Simulation summary

compound, symmetry, case, observed, functional, volume [Å³ per atom]
trigonal WSrF6, "P312, No. 149", -, -, r²SCAN+SOC, 17.0
tetragonal WO3, "P4/ncc, No. 130", uniaxial [110] strain of +1.5%, unstrained WO3 (P4/ncc): volume = 13.74 Å³/atom (diffraction), r2SCAN, 13.8
ZnGeTeO6, P312, -, -, PBEsol, 10.8
WAl, Fd-3m, -, -, HSE06, 15.0
tetragonal Pd3Sc2Mg, "P4/mmm, No. 123", -, -, r2SCAN, 17.2
orthorhombic PdTa4, "Fmmm, No. 69", -, -, PET-OMAD-S (machine-learned potential), 17.0
tetragonal Ag2RuSc3, "P4/mmm, No. 123", uniaxial [001] strain of +2%, -, rev-vdW-DF2, 18.6
hexagonal InPt5, "P-62m, No. 189", "biaxial ε∥ = -1.6%, (0001) plane", -, r²SCAN+SOC, 15.8
orthorhombic AlV2, "Cmcm, No. 63", "biaxial ε∥ = +1%, (010) plane", -, r²SCAN+D3(BJ)-ATM, 13.8
monoclinic MoTi3Ge2, "P2/m, No. 10", -, -, HSE06, 15.3
In2NAs, P3m1, +1.5% biaxial strain in the (10-10) plane, -, PBEsol, 21.5
AgCu7, P4/mmm, -, -, HSE12, 12.8
Zr3TaC, Pm-3m, -, -, LDA+SOC, 17.9
cubic Mo3Sb, "Pm-3n, No. 223", -, -, r2SCAN, 16.5
Mg2ZrN2, P-3m1, -2% uniaxial strain along [0001], -, PBEsol, 13.3
tetragonal InY2CaS, "P4/mmm, No. 123", -, -, MS0, 28.4
tetragonal NaSbW2O8, "I-4, No. 82", -, -, PET-OMAD-S (machine-learned potential), 12.7
monoclinic PbSnC3Si3, "Pm, No. 6", -, -, HSE12s, 15.8
tetragonal ZnSr2O2Cl2, "I4/mmm, No. 139", -, -, PBEsol, 17.6
triclinic BaBO3, "P1, No. 1", -, -, PBEsol, 15.5
tetragonal Ga2ScLa, "P4/mmm, No. 123", -, -, PET-OMat-S (machine-learned potential), 22.6
orthorhombic Mo2C, "Pnnm, No. 58", -, -, PBEsol, 12.2
La3Ni2O6, I4/mmm, -, "volume = 13.83 Å³/atom (298 K, diffraction)", r2SCAN, 13.7
cubic AlCaF6, "Fm-3m, No. 225", uniaxial [111] strain of -0.75%, -, r2SCAN, 16.4
monoclinic Ti2CaO5, "C2, No. 5", -, -, r2SCAN, 11.9
orthorhombic C2N2, "Pbca, No. 61", -, -, r²SCAN+D3(BJ)-ATM, 16.5
trigonal WMoSi2C4, "P3m1, No. 156", -, -, PBEsol, 11.4
tetragonal InZrSc2O, "P4/mmm, No. 123", -, -, r²SCAN+rVV10, 17.5
orthorhombic Ga2AuAgBa, "Imm2, No. 44", -, -, LDA, 21.9
orthorhombic GaPd3Ba2, "Pmm2, No. 25", -, -, r2SCAN, 26.4
monoclinic TaSnSbO6, "C2, No. 5", -, -, PBEsol, 12.9
monoclinic Pb2HgCl4, "C2/m, No. 12", -, -, HISS, 38.2